DFT results

* MnSn2O5 (#63): PBE+U formation energy -2.05 eV/atom
* B2AlSb3 (#156): GGA-PBE calculated band gap 0.00 eV
* germanium selenide, 2D sheet, +4.8% uniaxial strain along a shortest lattice vector: GGA-PBEsol lattice constant a 4.133 Å, lattice constant b 3.931 Å, mean distance to the nearest neighbour 2.490 Å, height between the outermost atoms 2.646 Å, shortest distance from Ge to its first shell of neighbours 2.490 Å, longest distance from Ge to its first shell of neighbours 2.734 Å
* rock-salt magnesium telluride, +1% uniaxial strain along [111]: HSE06@PBE calculated band gap 1.06 eV; vs expt.: unstrained MgTe (F-43m): band gap = 3.6 eV
* Sn2PtS5Se (#156), +1% uniaxial strain along [0001], other dimensions held: PBE+D3(BJ) energy relative to the unstrained cell 0.061 meV/atom, uniaxial stress, positive in tension 0.300 GPa
* Sr3ZrTi2O9 (Cmmm), -2.25% biaxial strain in the (001) plane: r²SCAN (remark: doubtful) hole mass (harmonic mean over directions) 1.211 m_e
* ordered Ge2.5Si0.5N4 (#166): MACE-MPA-0 (machine-learned potential) volume 9.9 Å³/atom
* Pb2ZrTiO6 (Pmm2), at 15 GPa: r²SCAN lattice constant a 3.937 Å, lattice constant b 7.813 Å, lattice constant c 4.073 Å, density 8.609 g/cm³, mean distance to the nearest neighbour 2.023 Å, shortest distance from Zr to its first shell of neighbours 1.941 Å
* Nb4VC2N3 (P-6m2): PET-MAD-S 1.6 (machine-learned potential) formation energy -0.97 eV/atom
* wurtzite gallium phosphide (#186): GW (G₀W₀@PBE) calculated smallest direct gap 2.160 eV; vs expt.: GaP (P63mc): band gap = 2.19 eV (nanostructure, film, 10 K, photoluminescence excitation)
* double perovskite Gd2ZnTiO6: PBE+U net magnetic moment 1.40 μB/atom
* rock-salt ZrN (Fm-3m), at 10 GPa: GGA-PBE volume 11.6 Å³/atom; vs expt.: ZrN (Fm-3m) at ambient pressure: volume = 11.99 Å³/atom (diffraction)
* TaNbS2Te2 (P-6m2): PBE+D3(BJ) density of states within about 0.2 eV of the Fermi level 0.871 states/eV per atom
* Ti3CN2 (#69): r²SCAN calculated band gap 0.00 eV
* Mn3Fe5 (#35): LDA (VWN) net magnetic moment 1.53 μB/atom
* Si4GeC2Sn (Pm), +3% biaxial strain in the (100) plane: GFN1-xTB (tight binding) volume 17.1 Å³/atom
* scandium nitride (#186), on the lattice of InN: GGA-PBEsol elastic constant C33 127.7 GPa, elastic constant C44 58.62 GPa, Poisson's ratio (Hill average) 0.277, longitudinal speed of sound in a polycrystal 7.316 km/s, transverse speed of sound in a polycrystal 4.065 km/s, elastic Debye temperature 540.9 K; vs expt.: unstrained ScN (Fm-3m): Debye temperature = 721 K
* titanium nitride, +1% uniaxial strain along [001]: GGA-PBEsol (remark: without LO-TO splitting) highest zone-center phonon frequency 537 cm-1
* NaTaSO2 (#123), +1% biaxial strain in the (110) plane: r²SCAN (remark: doubtful) hole mass (harmonic mean over directions) 0.563 m_e
* ZnI2 (P42/nmc): HSE calculated band gap 3.47 eV; vs expt.: ZnI2 (I41/acd): band gap = 4.75 eV
* gallium antimonide, +2% biaxial strain in the (001) plane: SevenNet-l3i5 (machine-learned potential) energy relative to the unstrained cell 3.210 meV/atom, mean in-plane stress, positive in tension 0.868 GPa
* indium oxide (#12), +2% biaxial strain in the (100) plane, other dimensions held: GGA-PBEsol energy relative to the unstrained cell 9.802 meV/atom, mean in-plane stress, positive in tension 6.021 GPa
* ZnNiBi2 (#164): r²SCAN density of states within about 0.2 eV of the Fermi level 0.425 states/eV per atom, mean Fermi velocity 6.285 10⁵ m/s
* SnGeSi2O8 (#6), +2.4% uniaxial strain along [001]: GGA-PBEsol hole mass (harmonic mean over directions) 1.533 m_e, energy relative to the unstrained cell 3.463 meV/atom, uniaxial stress, positive in tension 5.180 GPa